Calculated properties

When ZrTe in P-6m2 (+2.4% uniaxial strain along [0001], other dimensions held) is calculated with PBE (remark: doubtful), the density of states within about 0.2 eV of the Fermi energy is 0.156 states/eV per atom. When hcp Ru in No. 194 (P = 4.5 GPa) is calculated with PBEsol, the density of states within about 0.2 eV of the Fermi energy is 0.748 states/eV per atom, the average band velocity magnitude at EF is 7.111 10⁵ m/s, the Voigt–Reuss–Hill shear modulus is 223.8 GPa, the modulus of elasticity (Hill average) is 558.9 GPa, the single-crystal elastic constant C11 is 661.5 GPa and the single-crystal elastic constant C12 is 224.9 GPa. Experiment gives Ru (P63/mmc) at ambient pressure a Young's modulus of 413.7 GPa (annealed) and a C12 of 188 GPa. Experiment gives Ru (hcp, P63/mmc) at ambient pressure a shear modulus of 173 GPa and a C11 of 562.6 GPa (single crystal, 298 K, adiabatic). We ran PBEsol on TiNb2N3 in No. 187 and found that its density of states within about 0.2 eV of the Fermi energy is 0.397 states/eV per atom, its Voigt–Reuss–Hill shear modulus is 200.9 GPa, its modulus of elasticity (Hill average) is 496.9 GPa, its single-crystal elastic constant C11 is 576.2 GPa, its single-crystal elastic constant C12 is 193.6 GPa and its single-crystal elastic constant C13 is 126.3 GPa. When NbMo in Pm-3m is calculated with optB88-vdW, the density of states within about 0.2 eV of the Fermi energy is 0.605 states/eV per atom. We ran optB88-vdW on LuNiC2 in No. 38 (same cell size and shape as LaNiC2) and found that its density of states within about 0.2 eV of the Fermi energy is 0.286 states/eV per atom and its average band velocity magnitude at EF is 4.241 10⁵ m/s. We ran r²SCAN on V2AlC MAX phase (P = 12 GPa) and found that its density of states within about 0.2 eV of the Fermi energy is 0.492 states/eV per atom. We ran LDA on Ir2CuAl in No. 123 and found that its density of states within about 0.2 eV of the Fermi energy is 0.926 states/eV per atom, its average band velocity magnitude at EF is 3.122 10⁵ m/s, its Voigt–Reuss–Hill shear modulus is 111.3 GPa, its modulus of elasticity (Hill average) is 293.8 GPa, its single-crystal elastic constant C11 is 458.2 GPa and its single-crystal elastic constant C12 is 134.5 GPa. We ran PBEsol on Mo in No. 229 (strained +0.75% in shear between [110] and [001]) and found that its density of states within about 0.2 eV of the Fermi energy is 0.621 states/eV per atom, its average band velocity magnitude at EF is 8.055 10⁵ m/s, its polarization-averaged intraband plasma energy is 8.855 eV, its direction-averaged ρλ is 5.842 10⁻¹⁶ Ω m², its E_strain is 0.312 meV/atom and its shear stress is 0.869 GPa. Experiment gives Mo (Im-3m) a product of resistivity and mean free path of 7.7 10⁻¹⁶ Ω m² (film, 295 K, by Fuchs' model, Fuchs-Sondheimer fit of resistivity against thickness). Experiment gives unstrained Mo (Im-3m) a plasma energy of 7.2 eV (295 K, Drude fit).